DFT results

Formula	Symmetry	System	Functional	Volume per atom [Å³/atom]	measured
lithium nickel oxide (Li2NiO2)	Immm	-	r2SCAN	9.2	volume 9.39 Å³/atom (diffraction)
hafnium sulfide (HfS3)	P2_1/m	-4.5% [010] uniaxial strain	r2SCAN+rVV10	19.8	-
RuIr	P4/nmm	-	PBEsol	13.7	-
V2O5	P-1	-	PET-OMat-S+D3(BJ) (machine-learned potential)	13.2	V2O5 (Pmmn): volume 12.65 Å³/atom (diffraction)
SrLiIn4Pd2	Immm	-	HSE06	22.4	-
yttrium nickel mercury germanide (YNiHgGe2)	I-4m2	+2.25% (001) biaxial strain	r2SCAN-L	19.3	-
Ca4N2HCl	R-3m	-	r2SCAN	17.4	-
zinc lead antimonide (ZnPbSb2)	I-42d	-	HSE06	33.1	-
Mo2Si	P4/nmm	-	BEEF-vdW	15.1	-
intermetallic V6MoRh	Cmmm	-	r2SCAN	13.5	-
Cs2GeCl5Br	I4mm	-	vdW-DF2	32.6	-
lead cadmium telluride (PbCd2Te3)	Pmn2_1	-	PBEsol	37.0	-
2H-VSe2	-	-	rVV10	21.1	-
LiZrRuBi	F-43m	-	LDA	16.6	-
anti-ReO3 Cu3N	-	+1.5% [111] uniaxial strain	MACE-MPA-0 (machine-learned potential)	13.9	unstrained Cu3N (Pm-3m): volume 13.87 Å³/atom (diffraction)
lanthanum silver oxide (La2Ag2O5)	C2/m	-4.5% (100) biaxial strain	r2SCAN+D4	14.3	-
GeSi2	P3m1	+2.4% uniaxial strain along [0001]	Tersoff (force field)	21.2	-
hafnium titanium vanadium nitride (HfTiVN3)	P3m1	-1.6% (0001) biaxial strain	PBEsol	9.6	-
zirconium sulfide (Zr2S)	P6_3/mmc	-0.75% [0001] uniaxial strain	OFR2	20.0	-
orthorhombic tridymite (SiO2)	C2221	+2% biaxial strain in the (100) plane	PBEsol	16.1	unstrained SiO2 (C2221): volume 15.08 Å³/atom (diffraction)
ordered Cs0.5Rb0.5Cu2VS4	Pm	-	r2SCAN+rVV10+SOC	22.8	-
lead mercury tin selenide (Pb2HgSn3Se6)	C2/m	-2% [010] uniaxial strain	HSE06	27.9	-
D019 MoCo3	-	-	EAM (force field)	12.2	volume 11.69 Å³/atom (diffraction)
intermetallic W4Cu3	P6/mmm	-	PBEsol	13.7	-
Cd4Zn3S6Se	R3m	at 1 GPa	r2SCAN	22.9	-
barium silver phosphide (BaAg2P2)	I4/mmm	-	MACE-MPA-0 (machine-learned potential)	21.2	-
AuSbS2	Pm	-	rev-vdW-DF2	26.4	-
ThTeF2	Pmmn	-0.8% [001] uniaxial strain	r2SCAN	19.5	-
zinc-blende CdSe	F-43m	-	r2SCAN	28.9	CdSe (P63mc): volume 28.05 Å³/atom (diffraction)
praseodymium rhodium silicide (PrRhSi)	P4/nmm	-	PET-OMat-S (machine-learned potential)	20.8	-
MoSi2-type Au2Al	I4/mmm	-	optB88-vdW	16.9	-
VCoGe	P63/mmc	-0.8% biaxial strain in the (0001) plane	PBEsol	12.0	-